DFT results

| Formula | Space group | System | experimental value | Method | Result |
|---|---|---|---|---|---|
| MgPbF6 | R-3 | - | - | GW (G0W0@HSE06) | computed Eg (direct) 5.423 eV |
| Cs5F4Cl | C2/m | +2.25% [100]/[010] shear strain | - | r2SCAN+D3(BJ)-ATM | computed Eg (direct) 5.863 eV |
| zinc oxide | R3m | - | ZnO (P63mc): band gap 3.44 eV (0 K, direct) | r2SCAN+rVV10 | computed Eg (direct) 1.133 eV |
| LiIn2SbS2 | I-4m2 | - | - | HSE | computed Eg (direct) 0.709 eV |
| PtSiS | Pca21 | under 10 GPa | - | r2SCAN0 | computed Eg (direct) 3.459 eV |
| Cu6TaVS8 | P-4m2 | - | - | HSE | computed Eg (direct) 2.397 eV |
| Pb4ZnS4Te | Imm2 | - | - | HSE | computed Eg (direct) 1.039 eV; directional harmonic mean hole mass ⟨1/mh*⟩⁻¹ 0.640 m_e |
| AgCuCdSiTe4 | I-4 | +1% (110) biaxial strain | - | CAM-B3LYP+SOC | computed Eg (direct) 3.199 eV; strain-induced change in total energy 1.619 meV per atom; average in-plane stress (tensile positive) 0.847 GPa |
| In3GaP3As | Pm | at 2 GPa | - | N12-SX | computed Eg (direct) 1.601 eV |
| NaBC | P63/mmc | +3% (0001) biaxial strain | - | DFT-LDA | computed Eg (direct) 1.371 eV |
| Rb4H4TeS3 | Cm | - | - | r²SCAN | computed Eg (direct) 1.568 eV |
| RbCdClBr2 | P21/m | - | - | ωB97X | computed Eg (direct) 8.867 eV |
| Ag2HgGeS3Se | Cm | - | - | revTPSS | computed Eg (direct) 0.208 eV |
| Sn3Ge5 | P-4m2 | - | - | MVS | computed Eg (direct) 0.718 eV |
| Lu2C3N6 | R-3c | ε_[1-100] = +0.8%, uniaxial | - | HSE | computed Eg (direct) 5.519 eV |
| MoO3 | P63 | +1.2% biaxial strain in the (10-10) plane | MoO3 (orthorhombic alpha-MoO3, Pnma): smallest direct gap 3.2 eV (nanostructure, diffuse reflectance spectroscopy) | GGA-PBEsol | computed Eg (direct) 2.431 eV |
| ordered PbS0.25Se0.5Te0.25 | R3m | +1.5% (11-20) biaxial strain | - | HSE | computed Eg (direct) 1.057 eV; strain-induced change in total energy 2.903 meV per atom; average in-plane stress (tensile positive) 0.947 GPa |
| ordered InP0.75Sb0.25 | Amm2 | -0.75% (100) biaxial strain | - | TPSSh | computed Eg (direct) 0.354 eV |
| KLi2PO3S | Cm | - | - | M05-2X | computed Eg (direct) 9.080 eV |
| RaAlO6I | P312 | - | - | HSE | computed Eg (direct) 4.719 eV |
| GaAl3NAs3 | P3m1 | - | - | HSE | computed Eg (direct) 0.153 eV |
| Bi2Sb4O8S | P-1 | - | - | BEEF-vdW | computed Eg (direct) 2.003 eV |
| Sr2TiPbO6 | Fm-3m | - | - | mBEEF | computed Eg (direct) 2.179 eV |
| Ca6Ge2O | Fm-3m | - | - | GGA-PBEsol | computed Eg (direct) 0.256 eV |
| sodium bismuth titanate | Pmm2 | - | Na0.5Bi0.5TiO3 (alloy, R3c): optical gap 3.03 eV (ceramic, UV-visible) | SCAN | computed Eg (direct) 3.675 eV |
| Mg2GeZnO4 | Pmm2 | with the lattice vectors of Mg2SnZnO4 | - | SG4 | computed Eg (direct) 1.977 eV |
| ordered Sc0.5In0.25Al0.25N | P3m1 | under 12 GPa | - | HSE | computed Eg (direct) 2.304 eV |
| ordered Hf0.5Zr0.5O2 | I-4m2 | under 10 GPa | - | r²SCAN | computed Eg (direct) 4.941 eV |
| CsCuSi2 | P42/mmc | - | - | HSE | computed Eg (direct) 1.342 eV |
| H4SnP2F2 | C2/m | -3% biaxial strain in (001), no Poisson relaxation | - | TASK | computed Eg (direct) 2.769 eV |
| CsHO | Cmc21 | +1.5% (001) biaxial strain | - | GW (G0W0@PBE) | computed Eg (direct) 5.855 eV |
| Rb2TeS2 | Cmc21 | +2% (001) biaxial strain | - | r²SCAN | computed Eg (direct) 1.406 eV |